First-principles data

formula, space group, system, functional, remark, result, experimental value
ordered ZnSe₀.₂₅Te₀.₇₅, "R3m, #160", -, PBEsol, -, formation enthalpy -0.45 eV/atom, -
WNbSSe3, P3m1, -, LDA, -, density of states N(E) averaged over approximately EF ± 0.2 eV 0.488 states/eV per atom, -
AuCuSn8, C222, +0.5% uniaxial strain along [010], PBE, -, lattice constant b 11.78 angstrom, -
rocksalt vanadium carbide, "Fm3̄m, #225", -, PBEsol, without LO-TO splitting, highest phonon wavenumber at q = 0 (without LO–TO splitting) 571 cm^-1, -
CdPbI₄, "P3m1, #156", -, PBE+D3(BJ), -, average volume per atom 38.4 Å³/atom, -
polar orthorhombic zirconium dioxide, -, -, PBEsol, -, total energy relative to the CaF₂-type structure -30.34 meV atom⁻¹, -
MoNb₂ZrN₄, "Cm, #8", +2% biaxial strain in the (100) plane, PET-OMat-S (machine-learned potential), -, strain energy per atom 12.02 meV atom⁻¹; ⟨σ∥⟩ (tension positive) 8.030 GPa, -
Mg5ZnO6, C2/m, -1% biaxial strain in the (001) plane, PBE, -, unit-cell edge length a 13.00 angstrom; lattice constant b 2.987 angstrom; unit-cell parameter c 6.054 angstrom; density ρ 4.105 g cm⁻³; mean nearest-neighbour (NN) spacing 2.104 angstrom; shortest Mg–X distance (X in the first shell) 2.096 angstrom, -
Nb₂CSb MAX phase, "P6₃/mmc, #194", -, MACE-MPA-0 (machine-learned potential), -, lowest zone-centre optic mode frequency (negative when imaginary) 68.97 cm^-1, -
Li2Nb2O3Te3, R3, -, PBEsol, -, density of states N(E) averaged over approximately EF ± 0.2 eV 0.520 states/eV per atom, -
γ-lithium orthovanadate, -, +3% uniaxial strain along [001], r2SCAN, -, average volume per atom 10.9 Å³/atom, unstrained Li3VO4 (Pmn21): volume 10.65 Å³/atom (diffraction)
layered perovskite strontium pyroniobate, "Cmc2₁, #36", -, PET-OMAD-S (machine-learned potential), -, average volume per atom 13.7 Å³/atom, volume 13.58 Å³/atom (diffraction)
ordered Mg₀.₂₅Zn₀.₇₅O, "P3m1, #156", "+4.5% uniaxial strain along [0001], other dimensions held", PBEsol, without LO-TO splitting, highest phonon wavenumber at q = 0 (without LO–TO splitting) 558 cm^-1, -
ordered In₀.₂₅Ga₀.₂₅Al₀.₅N, "P3m1, #156", +1% biaxial strain in the (11-20) plane, HSE06@PBE, -, calculated VBM–CBM gap 1.94 eV, -
tungsten disulfide (WS₂), "P6₃/mmc, #194", +0.8% biaxial strain in the (0001) plane, PBE+D3(BJ), -, unit-cell edge length a 3.179 angstrom; unit-cell parameter c 12.10 angstrom; density ρ 7.776 g cm⁻³; mean nearest-neighbour (NN) spacing 2.413 angstrom; shortest S–X distance (X in the first shell) 2.413 angstrom; maximum first-shell bond length around sulfur 2.413 angstrom, "unstrained WS2 (2H, P63/mmc): a = 3.154 Å; unstrained WS2 (C7, P63/mmc): density 7.5 g/cm³"
SnTi₃, "Pm3̄m, #221", -0.75% uniaxial strain along [001], PBE, -, lowest zone-centre optic mode frequency (negative when imaginary) 154.9 cm^-1, -
HgZn2SeTe2, P3m1, -, PBEsol, -, unit-cell edge length a 4.292 angstrom; unit-cell parameter c 10.59 angstrom; density ρ 6.543 g cm⁻³; mean nearest-neighbour (NN) spacing 2.578 angstrom; shortest Te–X distance (X in the first shell) 2.623 angstrom; maximum first-shell bond length around tellurium 2.763 angstrom, -
BaPbZr2O6, Amm2, -1% biaxial strain in the (100) plane, PBEsol, doubtful, hole effective mass mh* harmonically averaged over directions 1.407 m0, -
ordered W₀.₇₅Mo₀.₂₅Se₁.₅Te₀.₅, "P3m1, #156", -, GLLB-SC, -, hole effective mass mh* harmonically averaged over directions 1.007 m0, -
VNa₂F₆, "C2/m, #12", -, PBE, -, minimum nearest-neighbour distance for V 1.853 angstrom, -
ordered W₀.₅Mo₀.₅Se₂, -, "nanosheet, +2% biaxial strain in its plane", PBE, -, valence band maximum below the vacuum level 5.32 eV, -
Mg2Cd4ZnSe7, R3m, +2% uniaxial strain along [0001], PBEsol, -, hole effective mass mh* harmonically averaged over directions 0.290 m0; strain energy per atom 1.980 meV atom⁻¹; axial stress under uniaxial loading (tensile positive) 1.285 GPa, -
wolframite-type scandium niobate, -, -2% biaxial strain in the (001) plane, r2SCAN, -, calculated smallest direct gap 4.048 eV, "unstrained ScNbO4 (monoclinic wolframite-type, P2/c): band gap 4.8 eV (powder, UV-vis diffuse reflectance)"
ordered Cd₀.₅Hg₀.₅Te, "P3m1, #156", -1% uniaxial strain along [11-20], Stillinger-Weber (force field), -, lowest zone-centre optic mode frequency (negative when imaginary) 45.18 cm^-1, -
Co4N, Pm-3m, +2.4% uniaxial strain along [111], LDA, -, magnetic moment 1.21 μ_B/atom, -
RuAsSb, "Pmn2₁, #31", -, PBEsol, -, bulk modulus B 148 GPa, -
SnCuAg₂, "P3m1, #156", -, LDA, without LO-TO splitting, highest phonon wavenumber at q = 0 (without LO–TO splitting) 213 cm^-1, -
Sn₂Mn₃Ti₃, "P6̄m2, #187", +0.5% uniaxial strain along [0001], PBE, doubtful, density of states N(E) averaged over approximately EF ± 0.2 eV 1.210 states/eV per atom; spin polarization near the Fermi level -25.33 %; maximum spin magnetic moment on a single atom 2.757 Bohr magnetons; strain energy per atom 0.255 meV atom⁻¹; axial stress under uniaxial loading (tensile positive) 0.648 GPa, -
VLi₃S₄, "P4̄3m, #215", -, BLYP, -, Poisson's ratio from the Hill-averaged bulk and shear moduli 0.250; longitudinal sound velocity vl (polycrystalline) 3.634 km s⁻¹; polycrystalline transverse sound velocity 2.098 km s⁻¹; Debye temperature derived from elastic moduli 226.5 K, -
ordered Al₀.₅Ga₀.₅, "P4/mmm, #123", -, LDA, -, density of states N(E) averaged over approximately EF ± 0.2 eV 0.364 states/eV per atom; average vF 14.99 10⁵ m/s, -
D022 ZrAl3, I4/mmm, -, PET-OMAD-S (machine-learned potential), -, lowest zone-centre optic mode frequency (negative when imaginary) 126.4 cm^-1, -
Ba2TiSnO6, Fm-3m, -2.4% biaxial strain in the (001) plane, r²SCANh, -, calculated smallest direct gap 4.536 eV, -